Computed values

Pb3Hg2Te5 (R-3m) / r²SCAN / atomic volume 32.2 Å³/atom
orthorhombic ZrS$_{3}$ (Cmcm), external pressure of 3 GPa / optB86b-vdW / atomic volume 19.8 Å³/atom
monoclinic BiSeI (P2$_{1}$/m) / r2SCAN+D3(BJ) / electron effective mass 0.26 m₀
MoIr3 (P63/mmc), +1.5% uniaxial strain along [1-100] / r²SCAN / DOS within ~0.2 eV of E$_{F}$ 0.589 states/eV per atom / strain energy E$_{s}$ 5.087 meV atom⁻¹ / uniaxial stress σ (positive in tension) 7.663 GPa
tetragonal RuHf$_{3}$Ca$_{4}$O$_{12}$ (P4/mmm) / r²SCAN / DOS within ~0.4 eV of E$_{F}$ 0.099 states/eV per atom / degree of spin polarisation around E$_{F}$ -83.52 % / largest on-site spin moment 1.566 μB
tetragonal FeN (I4/mmm) / LDA / atomic volume 7.8 Å³/atom; vs experiment: FeN (F-43m): volume 9.99 Å³/atom (diffraction)
monoclinic GaIn$_{2}$PAs$_{2}$ (Pm) / r2SCAN+rVV10 (remark: doubtful: the gap is so narrow that the bands may be inverted) / harmonic average of the effective mass of holes over crystal directions 0.078 m₀
tetragonal Cd$_{4}$SrGe$_{3}$ (P4/mmm) / GGA-PBEsol / DOS within ~0.2 eV of E$_{F}$ 0.236 states/eV per atom / G$_{VRH}$ 17.21 GPa / Hill-averaged Young's modulus 46.75 GPa / c$_{11}$ 67.80 GPa / c$_{12}$ 47.44 GPa / c$_{13}$ 47.62 GPa
triclinic RuZr$_{6}$O (P$\bar{1}$) / MACE-MPA-0 (machine-learned potential) / atomic volume 19.2 Å³/atom
tetragonal Cu$_{2}$Sc$_{2}$Ba$_{3}$O$_{5}$S$_{2}$ (I4/mmm), under biaxial strain of +1% in the (110) plane / vdW-DF-cx / calculated min. direct gap 1.903 eV; vs experiment: unstrained Cu2Sc2Ba3O5S2 (I4/mmm): band gap 3.27 eV (powder, diffuse reflectance)
cubic perovskite SrFeO3 (Pm-3m), +2% biaxial strain in the (111) plane / HSE / calculated band gap 0.00 eV; vs experiment: SrFeO3 (Pm-3m): band gap 0.0 eV (film, ellipsometry)
orthorhombic TaSi$_{5}$Ge$_{6}$ (C222) / r²SCAN / formation enthalpy 0.28 eV per atom
rhombohedral GaAlAu$_{2}$O$_{4}$ (R$\bar{3}$m) / N12 / formation enthalpy -1.51 eV per atom
monoclinic AuAgN$_{2}$O$_{6}$ (P2) / r²SCAN / calculated band gap 1.51 eV
K2NiF4-type Ca$_{2}$SiO$_{4}$, external pressure of 16 GPa / LDA / harmonic average of the effective mass of holes over crystal directions 1.034 m₀
HoSCl (Pmmn), +0.75% uniaxial strain along [001] / rev-vdW-DF2 / largest on-site spin moment 3.757 μB / uniaxial stress σ (positive in tension) 0.164 GPa